Compound; Symmetry; measured; Functional; Result
xenotime YbPO4; -; a = 6.824, c = 5.98 Å (zircon); GGA-PBE; "unit-cell parameter a 6.935 Å; c-axis length 6.048 Å"
KH3Se2O6; Pbcn; -; r2SCAN0; "unit-cell parameter a 16.082 Å; b 6.228 Å; c-axis length 6.307 Å"
bismuthinite (Bi2S3); Pnma; a = 11.322 Å (powder X-ray diffraction, on the paper's own axes); r²SCAN; "unit-cell parameter a 11.654 Å; b 4.001 Å; c-axis length 11.179 Å"
SrGa2S4; Fddd; a = 12.222, b = 20.501, c = 20.843 Å (orthorhombic layered, single crystal, 293 K, Fddd setting, single-crystal XRD, on the paper's own axes); revPBE; "unit-cell parameter a 12.469 Å; b 20.984 Å; c-axis length 21.594 Å"
α-ZrW2O8; -; a = 9.154 Å (cubic); BEEF-vdW; unit-cell parameter a 9.308 Å
La5Si3; I4/mcm; a = 7.95, c = 14.04 Å (Cr5B3 type); AM05; "unit-cell parameter a 7.920 Å; c-axis length 13.578 Å"
corundum-type Mg4Nb2O9; -; a = 5.161, c = 14.028 Å (diffraction); r2SCANh; "unit-cell parameter a 5.145 Å; c-axis length 13.974 Å"
GdPd; Cmcm; a = 3.736, b = 10.55, c = 4.548 Å (diffraction, on the paper's own axes); GGA-PBEsol; "unit-cell parameter a 3.718 Å; b 10.520 Å; c-axis length 4.508 Å"
K2WO4; C2/m; a = 12.39, b = 6.105, c = 7.56 Å (crystal structure determination, on the paper's own axes); rVV10; "unit-cell parameter a 12.363 Å; b 6.081 Å; c-axis length 7.526 Å; interaxial angle β 115.63 °"
rock-salt CaTe; -; a = 6.35 Å (NaCl type, 298 K); B3LYP; unit-cell parameter a 6.464 Å
Ba3Zr2S7; P42/mnm; a = 7.056, c = 25.371 Å (153 K, diffraction); PBE0; "unit-cell parameter a 7.113 Å; c-axis length 25.333 Å"
Sc5Si3; P63/mcm; a = 7.861, c = 5.812 Å (cell quoted from ICSD entry 23932); optB88-vdW; "unit-cell parameter a 7.875 Å; c-axis length 5.816 Å"
alpha-BaZn2As2; Pnma; a = 10.01, b = 4.246, c = 10.91 Å (diffraction, on the paper's own axes); B3LYP; "unit-cell parameter a 10.335 Å; b 4.327 Å; c-axis length 11.063 Å"
GdRh2; Fd-3m; a = 7.514 Å (C15 Cu2Mg type); r2SCANh; unit-cell parameter a 7.509 Å
B2 YCu; -; a = 3.476 Å (CsCl type, 298 K); B3LYP; unit-cell parameter a 3.518 Å
rock-salt NbC; -; a = 4.47 Å (fcc, 298 K); optB86b-vdW; unit-cell parameter a 4.473 Å